Calculated properties

Q: What does G0W0@r²SCAN give for As4GeSnZn2 in #82 (start: r²SCAN)?
A: The lowest direct QP gap from one-shot GW starting from r2SCAN is 0.82 eV and the offset of the smallest direct gap above the band gap in G0W0 starting from r2SCAN is 0.00 eV.

Q: What does G0W0@r²SCAN give for the barium lanthanum gallium oxide Ba2LaGaO5 in #46 (start: r²SCAN)?
A: The lowest direct QP gap from one-shot GW starting from r2SCAN is 5.90 eV and the offset of the smallest direct gap above the band gap in G0W0 starting from r2SCAN is 0.00 eV.

Task: estimate the G0W0@r²SCAN result for the cesium yttrium actinium oxide Cs2YAcO4 in #156 (start: r²SCAN).
Answer: lowest direct QP gap from one-shot GW starting from r2SCAN 4.51 eV and offset of the smallest direct gap above the band gap in G0W0 starting from r2SCAN 0.00 eV

Q: What does G0W0@r²SCAN give for 3R-GaSe (start: r²SCAN)?
A: The lowest direct QP gap from one-shot GW starting from r2SCAN is 2.10 eV and the offset of the smallest direct gap above the band gap in G0W0 starting from r2SCAN is 0.00 eV.
In experiments on it, the band gap is 2.1 eV (Photoluminescence).